Calculated properties

Formula & Space group & Theory & Remark & Formation energy [eV/atom] & observed \\
\hline
hexagonal Sc3In & P63/mmc & revPBE & - & -0.29 & - \\
C14 HfMn2 & P63/mmc & LDA & - & -0.24 & formation enthalpy -60.9 kJ/mol (powder, high-temperature direct synthesis calorimetry) \\
intermetallic LuAg2 & #139 & r2SCAN & - & -0.31 & - \\
hexagonal Mn5Si3 & P63/mcm & MACE-MPA-0 (a learned potential that was trained on PBE), at its own relaxed structure and not DFT's & - & -0.37 & formation enthalpy -48 kcal/mol (D88, 298 K) \\
α-sodium tetraborate & - & RPBE & - & -2.25 & formation enthalpy -786.4 kcal/mol (β, triclinic) \\
NaGe3P3 & #26 & revTPSS & - & -0.20 & - \\
PtTe (platinum telluride) & #166 & SCAN & - & -0.52 & - \\
Cu3SbSe4 & I-42m & rev-vdW-DF2 & - & -0.16 & formation enthalpy -178.6 kJ/mol (298 K, EMF) \\
rutile iridium oxide & - & HSEsol & - & -0.87 & formation enthalpy -58 kcal/mol (298 K) \\
Rb5Li6B11O22 & #5 & r2SCAN & - & -2.50 & - \\
Na3Sn2ClF6 & #167 & r2SCAN & - & -2.57 & - \\
BaSn2S5 (barium tin sulfide) & #56 & HSE06 & - & -0.94 & - \\
monoclinic hafnium oxide & - & BEEF-vdW, with its ensemble's spread & - & -3.50 & formation enthalpy -1144.7 kJ/mol (monoclinic, 298 K) \\
Ru2TiSi & Fm-3m & PBE+D3 & - & -0.95 & - \\
gamma-tungsten oxide (W18O49) & - & HSE06 & - & -2.09 & formation enthalpy -13800 kJ/mol (monoclinic) \\
potassium lead chloride (KPb2Cl5) & #14 & r2SCAN & it relaxed far from the starting structure & -1.62 & - \\